Computed values

When NbCu3O4 (I-42m) is calculated with r2SCAN, the formation energy per atom is -1.35 eV/atom. When a (100) slab of defect chalcopyrite Al2ZnSe4 is calculated with r2SCAN, the ionization energy is 6.11 eV. When Ta2ON2 (Cmc21) is calculated with r²SCAN+rVV10, the calculated band gap is 0.25 eV. When Ni3Co8 (C2/m) is calculated with r2SCAN, the G-modulus is 99 GPa and the Young's modulus is 258 GPa. We ran r2SCAN on In2BaGe6As2 (R-3m) and found that its formation energy per atom is -0.33 eV/atom. When Fe3Li2O5 (C2/m) is calculated with r²SCAN+U, the atomic volume is 9.2 A^3/atom. We ran r2SCAN on Zr3ScN5 (P21/m) and found that its atomic volume is 13.2 A^3/atom. When SnNb2O5 (P1) is calculated with r²SCAN+rVV10, the mass density is 5.42 g cm⁻³, the energy relative to the most stable decomposition products is 62 meV atom⁻¹, the cohesive energy (E_coh) is 6.41 eV/atom and the DOS(EF) is 0.08 per eV per atom. When Li2OHCl (Pnma) is calculated with r2SCAN, the formation energy per atom is -1.82 eV/atom. We ran r2SCAN on Y2CoRu3 (R-3m) and found that its G-modulus is 37 GPa and its Young's modulus is 102 GPa. When TiAl3MgLi5F20 (Cmm2) is calculated with r2SCAN, the atomic volume is 10.0 A^3/atom. We ran r2SCAN on Ta3TiC (Pm) and found that its mass density is 13.15 g cm⁻³, its energy relative to the most stable decomposition products is 46 meV atom⁻¹, its cohesive energy (E_coh) is 7.63 eV/atom and its DOS(EF) is 0.70 per eV per atom. When BiIn (P42/mnm) is calculated with r²SCAN+rVV10, the net spin moment is 0.00 Bohr magnetons per atom. We ran spin-polarised G0W0 from HSE06 (with r²SCAN+U's spin-orbit coupling added) on MgNi2O4 (I41/amd) and found that its exchange splitting of the conduction band minimum from G0W0 on top of HSE06 including spin-orbit coupling is 0.61 eV, its QP band gap Eg (G0W0/HSE06, with SOC) is 2.21 eV and its separation between the CBM and the lowest empty d state in spin-orbit-corrected one-shot GW starting from HSE06 is 0.00 eV. We ran HSE06 on Re3HSe4 (P-1) and found that its calculated band gap is 1.80 eV. When BiAs (Fm-3m) is calculated with r²SCAN+rVV10, the formation energy per atom is 0.01 eV/atom. When ZrSbAs (C2/m) is calculated with r²SCAN+rVV10, the mass density is 7.28 g cm⁻³, the energy relative to the most stable decomposition products is 68 meV atom⁻¹, the cohesive energy (E_coh) is 4.78 eV/atom and the DOS(EF) is 0.23 per eV per atom. We ran r2SCAN on SnBi2O6 (Pna21) and found that its B0 is 117 GPa. When TiAgF6 (C2) is calculated with r²SCAN+U, the atomic volume is 17.7 A^3/atom. In the lab, TiAgF6 (P-1) shows a volume of 14.10 Å³/atom (diffraction). We ran r2SCAN on Ti3Cu4O8 (P2/m) and found that its formation energy per atom is -2.09 eV/atom. When Rb8Ba6Lu6SnTe7O42 (R-3) is calculated with r2SCAN, the formation energy per atom is -2.37 eV/atom. We ran r2SCAN on Sr5CaRu3H18 (I-4m2) and found that its atomic volume is 11.8 A^3/atom. When Hf6MnTe2 (P-62m) is calculated with r2SCAN, the formation energy per atom is -0.39 eV/atom. We ran HSE06 on GaPa2As (Cmcm) and found that its calculated band gap is 0.00 eV. When ZrY2PbO6 (R3) is calculated with r2SCAN, the B0 is 136 GPa. When RuAu2Se3 (C2/m) is calculated with r²SCAN+rVV10, the mass density is 9.03 g cm⁻³, the energy relative to the most stable decomposition products is 245 meV atom⁻¹, the cohesive energy (E_coh) is 3.80 eV/atom and the DOS(EF) is 0.42 per eV per atom. When Sn2TaO6 (Pnna) is calculated with r²SCAN+rVV10, the calculated Eg^dir is 1.52 eV. When Fe2Sc2Sb2O9 (Pbam) is calculated with r²SCAN+U+rVV10, the largest site-resolved magnetic moment is 3.73 Bohr magnetons, the saturation magnetisation μ_0M_s is 0.00 T and the energetic preference for ferromagnetism over the lowest-lying alternative ordering is -130.3 meV per magnetic atom. When V2O3 (P21/c) is calculated with r²SCAN+U, the largest site-resolved magnetic moment is 1.52 Bohr magnetons, the saturation magnetisation μ_0M_s is 0.00 T and the energetic preference for ferromagnetism over the lowest-lying alternative ordering is -1 meV per magnetic atom. As measured, V2O3 (phase not stated) has an ordered moment of 1.2 μB (for V, antiferromagnetic insulating phase). When Ga2Ag3P3 (Pm) is calculated with r²SCAN+rVV10, the mass density is 6.12 g cm⁻³, the energy relative to the most stable decomposition products is 69 meV atom⁻¹, the cohesive energy (E_coh) is 3.47 eV/atom and the DOS(EF) is 0.14 per eV per atom. We ran r2SCAN on La3Nb2Ge2 (P4/mmm) and found that its calculated band gap is 0.00 eV. We ran r2SCAN on CaMg3Nb5 (P4/nmm) and found that its formation energy per atom is 0.01 eV/atom.